With HSE06+D3, we obtain for HfSiTe (P4/nmm) a mean atomic volume of 20 A^3/atom. In experiments on HfSiTe (P4/nmm), the volume is 21.84 Å³/atom (diffraction). With DFT (r2SCAN), we obtain for As3RbZn4 (P4/mmm) a mean atomic volume of 22 A^3/atom. Measurements on it find a volume of 22.52 Å³/atom (200 K, diffraction). Calculations on Co2Ge3S3 (R-3) with DFT (PBE) yield a formation energy per atom of -0.4 eV/atom. With DFT (r2SCAN), we obtain for GaNi2Y6 (Immm) a mass per unit volume of 5.36 g/cm^3, an E_compound − E_competing phases of 8 meV/atom, an E_coh per atom of 4.45 eV/atom and a N(EF) of 0.87 per eV per atom. Calculations on α-BiB3O6 (C2) with DFT (r2SCAN) yield a weight fraction released as O2 in the first step of 7.1 %. With DFT (r2SCAN), we obtain for GaPtSc (P-62m) a theoretical band gap of 0.0 eV. With DFT (PBE), we obtain for AgBiCa (P63mc) a mean atomic volume of 27 A^3/atom. Calculations on EuGa2Pd (Cmcm) with DFT (r2SCAN) yield a mean atomic volume of 20 A^3/atom. With DFT (r2SCAN), we obtain for LiNaO5Si2 (C2221) a formation energy per atom of -2.7 eV/atom. Calculations on Rb3BO3 (R-3c) with DFT (PBE) yield a mass per unit volume of 2.96 g/cm^3, an E_compound − E_competing phases of 35 meV/atom and an E_coh per atom of 4.37 eV/atom. Calculations on delta1-molybdenum mononitride with DFT (r2SCAN) yield a bulk modulus B0 of 371 GPa. When MoN (hexagonal delta, P63mc) is measured, the bulk modulus is 335 GPa (powder, synchrotron XRD in diamond-anvil cell). Calculations on double perovskite CoMnO6Y2 with r²SCAN+U yield a mass per unit volume of 5.86 g/cm^3. Calculations on Br6CrFe2 (P21/c) with a study of an altermagnet's splitting in HSE06 (with r²SCAN+U+rVV10's k-mesh correction) (remark: from a coarse k-mesh) yield a HSE06-calculated average altermagnetic (AM) splitting of opposite-spin bands of 0.012 eV. Calculations on Na3Fe4O8 (C2/m) with r²SCAN+U (remark: the magnetic order is undecided) yield a net magnetization of 0.7 μB/atom. Calculations on Cl6Cs2Th (P-3m1) with hybrid DFT (HSE06) yield a theoretical Eg (direct) of 6.41 eV. Calculations on NiPdSi (Pnma) (without spin polarization) with DFT (r2SCAN) yield a formation energy per atom of -0.6 eV/atom. Calculations on Cu2NaS4Sb (I-42m) with hybrid DFT (HSE06) yield a formation energy per atom of -0.5 eV/atom. Calculations on Mg3BiN (Pm-3m) with DD-r²SCANH with spin-orbit coupling yield a theoretical band gap of 1.0 eV. Calculations on N4Nb3O2Rb (Immm) with DFT (r2SCAN) yield a net magnetization of 0.0 μB/atom. With DFT (r2SCAN), we obtain for CrGeHO4 (Pm) a formation energy per atom of -1.9 eV/atom. With DFT (r2SCAN), we obtain for Ba2CuO6Os (I4/mmm) a net magnetization of 0.23 T, an absolute spin polarisation at the Fermi level of 69 % and an energy gain of the FM state over the most stable alternative spin configuration of 5 meV per magnetic atom. Calculations on Ag2Te (silver(I) telluride) (P212121) with DFT (PBE) yield a theoretical Eg (direct) of 0.40 eV. Calculations on Ca5MgSn3 (Imm2) with hybrid DFT (HSE06) yield a theoretical band gap of 1.0 eV. Calculations on LiMgSn (P-62m) with DFT (PBE) yield a mass per unit volume of 3.74 g/cm^3, an E_compound − E_competing phases of 0 meV/atom, an E_coh per atom of 2.39 eV/atom and a N(EF) of 0.19 per eV per atom.